Calculated properties

compound	space group	experimental value	functional	remark	highest zone-center phonon frequency [cm-1]
sodium beryllium aluminum fluoride Na₂Be₃Al₂F₁₄	P1	-	r²SCAN+rVV10	without LO-TO splitting	996
actinium scandium oxide Ac₃ScO₆	P2₁/c	-	r²SCAN	without LO-TO splitting	588
TlTaF6	R-3	-	HSE06	without LO-TO splitting	693
NaSbSe₂	R-3m	-	r²SCAN	without LO-TO splitting	192
LaCuZnAsP	P3m1	-	r²SCAN	without LO-TO splitting	305
Ba(SCN)₂	Pmn2₁	-	r²SCAN	without LO-TO splitting	2144
AuSiP	P6₃mc	-	HSE06	without LO-TO splitting	561
Nb2O5	C2	Nb2O5 (H, P2/m): highest zone-centre phonon 995 cm⁻¹ (298 K)	r²SCAN	without LO-TO splitting	1024
3R-CuAlO₂	-	highest zone-centre phonon 767.2 cm⁻¹ (rhombohedral delafossite, Raman spectroscopy)	HSE06	without LO-TO splitting	773
CaZr(BO₃)₂	R-3	-	r²SCAN	without LO-TO splitting	1239
K2ZnOsO6	Fm-3m	-	r²SCAN	without LO-TO splitting	845
ScPO₄	Cmcm	-	r²SCAN	without LO-TO splitting	1172
barium lanthanum gallium oxide BaLaGaO₄	I4mm	-	r²SCAN	without LO-TO splitting	583
Th₂(CN₂)N₂	Cmce	-	r²SCAN	without LO-TO splitting	2006
lanthanum beryllium oxide La₂BeO₄	Pnma	-	r²SCAN	without LO-TO splitting	1033
cesium strontium iodide CsSrI₃	Cmcm	-	r²SCAN+rVV10	without LO-TO splitting	137